First-principles data

BaTeO4 (space group Pbcn) by DFT (r2SCAN) → atomic volume 17 Å^3/atom; vs lab value: BaTeO4 (P21/c): volume 16.71 Å³/atom (295 K, diffraction)